mBEEF predicts that K2CsBr3 (No. 71) has an enthalpy of formation of -2.1 eV/atom. GLLB-SC predicts that CdZn2HgSSe3 (No. 8) ((001) in-plane biaxial strain of +0.75%) has a calculated minimum direct band gap of 1.046 eV. PET-OMAD-S (machine-learned potential) gives MgCdSSe (P3m1) (-0.5% biaxial strain in the (0001) plane) an elastic strain energy of 0.324 meV/atom and a direction-averaged in-plane stress σip (positive for tension) of -0.415 GPa. PBEsol predicts that Hf2TiB6 (No. 191) has a DOS within ~0.2 eV of EF of 0.119 states/eV per atom, an arithmetic mean of the Voigt and Reuss shear moduli of 256.5 GPa, a Hill Young's modulus EH of 579.3 GPa, an elastic constant C11 of 633.8 GPa, an elastic constant C12 of 65.83 GPa and an elastic constant C13 of 123.6 GPa. r2SCAN+rVV10 gives LuScTe2BrCl (Pmm2) a cell volume per atom of 31 Å3/atom. HISS gives AuCo3Ca2 (No. 166) (remark: doubtful) a cell volume per atom of 20 Å3/atom. GW (G0W0@HSE06) gives 3R-molybdenum diselenide (No. 160) a calculated band gap of 1.4 eV. Experimentally, MoSe2 (3-layer polytype, R3m) has an optical gap of 1.4 eV (nanostructure, 2 layers, 4 K, photoluminescence). r2SCAN+rVV10 gives B2 ZnAu an enthalpy of formation of -0.2 eV/atom. Experiment gives ZnAu (Pm-3m) a formation enthalpy of -46.1 kJ/mol, or -0.239 eV/atom (298 K). r²SCAN gives RhRuMo4W2 (No. 47) a cell volume per atom of 15 Å3/atom. HSE06 gives Nb5Ti (No. 65) a cell volume per atom of 18 Å3/atom. MACE-MPA-0 (machine-learned potential) predicts that V4Ni5ZnO16 (No. 12) has a polycrystalline shear wave velocity of 3.605 km/s and a Debye temperature ΘD from the average sound velocity of 533.0 K. HSE06 gives Cu2GeS2Se (No. 44) ((001) in-plane biaxial strain of -0.5%) (remark: doubtful) a calculated band gap of 0.8 eV. TM gives SnPb2GeAs4 (No. 82) (remark: doubtful: it relaxed to a cell whose proportions differ from the given one's by over 8%) a cell volume per atom of 26 Å3/atom. PBEsol predicts that GaZn2Y3 (No. 12) has a cell volume per atom of 22 Å3/atom. r2SCAN+D3(BJ) gives Zn3Pd2 (No. 164) a cell volume per atom of 16 Å3/atom. MACE-MPA-0 (machine-learned potential) predicts that InPd3Mg2 (No. 166) has an arithmetic mean of the Voigt and Reuss shear moduli of 31.74 GPa, a Hill Young's modulus EH of 84.75 GPa, an elastic constant C11 of 127.6 GPa, an elastic constant C12 of 49.51 GPa, an elastic constant C13 of 63.76 GPa and an elastic constant C33 of 174.3 GPa. PBEsol predicts that RuZrLiP (No. 216) has an εs of 34. PBEsol gives Nb4AlSnC2 (P-6m2) a B0 of 175 GPa. HSEsol predicts that Cu2Li3Zr3 (No. 189) has a cell volume per atom of 18 Å3/atom. LDA predicts that Al2MgSi2 (No. 164) has a cell volume per atom of 18 Å3/atom. N12-SX predicts that InNaRbKF6 (No. 216) has a calculated minimum direct band gap of 7.691 eV. r²SCAN predicts that AlAu (No. 198) has a mass density of 11.24 g/cm³, a mean nearest-neighbour distance of 2.606 Å, a lattice parameter along the a axis of 5.096 Å and an average nearest-neighbor distance at the 13-coordinate Au site of 2.944 Å. As measured, AlAu (distorted MnP (B31) type, P21/m) has a density of 11 g/cm³ (X-ray density, Guinier X-ray diffraction). PBEsol predicts that Hg3MgSe4 (No. 121) has an elastic constant C44 of 21.10 GPa, an isotropic Poisson ratio (VRH) of 0.371, a longitudinal acoustic velocity (polycrystalline average) of 3.144 km/s, a polycrystalline shear wave velocity of 1.423 km/s and a Debye temperature ΘD from the average sound velocity of 157.0 K. r²SCAN gives AlNaCs2Br6 (No. 225) a mass density of 4.076 g/cm³, a mean nearest-neighbour distance of 2.829 Å, a lattice parameter along the a axis of 10.90 Å and an average nearest-neighbor distance at the 6-coordinate Al site of 2.521 Å.